Computed values

Pb5S2Se3 (I4/mmm, no. 139) / DSH+SOC (remark: doubtful: the k-mesh, or the interpolation on it, may be too coarse) / calculated band gap: 0.16 eV
NaAlTe2 (R-3m, no. 166) / WC / calculated band gap: 0.30 eV
aluminium phosphide (AlP) (P4_2/mnm, no. 136), +1.5% biaxial strain in the (100) plane / SG4 / calculated band gap: 1.37 eV [experiment: unstrained AlP (phase not stated): band gap = 2.5 eV (rounded value)]
Cu2GeS3 (P31m), on the lattice of Cu2GeSe3 / HSE12s / calculated band gap: 0.00 eV [experiment: unstrained Cu2GeS3 (Cc): band gap = 1.65 eV (powder, 295 K, quantum-efficiency edge)]
divanadium hydride (V2H) (C222, no. 21) / HSE06 / calculated band gap: 0.00 eV [experiment: VH0.5 (alloy): band gap = 0 eV (a metal, no gap)]
Zr2SnS5Te (P1) / HSE06+D3(BJ) / calculated band gap: 0.89 eV
Hf6N2O (P-31m, no. 162), on the lattice of Ti6N2O / rMS-RPBEl / calculated band gap: 0.00 eV
TiTaCr4 (F-43m), +2% biaxial strain in the (110) plane / LDA / calculated band gap: 0.00 eV
Fe3Cu (I4/mmm, no. 139) / PBEsol / calculated band gap: 0.00 eV
Rb2InGaH4 (Amm2) / HSE06 / calculated band gap: 1.59 eV
NiPtAg2O4 (P2/m, no. 10), +1.5% uniaxial strain along [010] / DSH (remark: doubtful: the k-points may have missed a band edge, or a crossing of bands) / calculated band gap: 2.18 eV
MgZn4SSe4 (R3m, no. 160), at 3 GPa / PBEsol / calculated band gap: 1.53 eV
In5AlAs2Sb4 (P3m1, no. 156), +2% biaxial strain in the (0001) plane / r²SCAN+SOC (remark: doubtful: so small a gap may close between the k-points) / calculated band gap: 0.05 eV
copper selenophosphate (Cu3PSe4) (P-43m, no. 215), +0.5% biaxial strain in the (001) plane / HSE06 (remark: doubtful) / calculated band gap: 0.32 eV [experiment: unstrained Cu3PSe4 (Pmn21): band gap = 1.35 eV (optical band gap)]
CaMg2Bi2 (P-3m1, no. 164), at 1 GPa / DSH / calculated band gap: 1.11 eV
Al5C3N (P6_3mc, no. 186), +3% biaxial strain in the (10-10) plane, other dimensions held / GW (G0W0@PBEsol) / calculated band gap: 1.43 eV [experiment: unstrained Al5C3N (alloy, P63/mmc): band gap = 2.2 eV]
AlB3P2Sb2 (Cmm2, no. 35) / r2SCAN / calculated band gap: 0.00 eV
bismuth(III) phosphate (BiPO4) (I4_1/a, no. 88) / HSE06 / calculated band gap: 5.05 eV [experiment: BiPO4 (phase not stated): band gap = 4.2 eV (approximate value)]
CsCl-type LuPd (Pm-3m, no. 221) / r2SCAN / calculated band gap: 0.00 eV
Zn2SnGeP4 (I-4, no. 82) / HISS / calculated band gap: 2.29 eV
BaCa2SeO6 (R-3) / HLE16 / calculated band gap: 2.84 eV
HfVTi2S8 (P3m1, no. 156) / HSE06 / calculated band gap: 0.21 eV
Cs2SrF4 (I4/mmm, no. 139) / DSH / calculated band gap: 11.31 eV
Ta2WO8 (Cm), +2.25% biaxial strain in the (001) plane / HSE06 / calculated band gap: 2.62 eV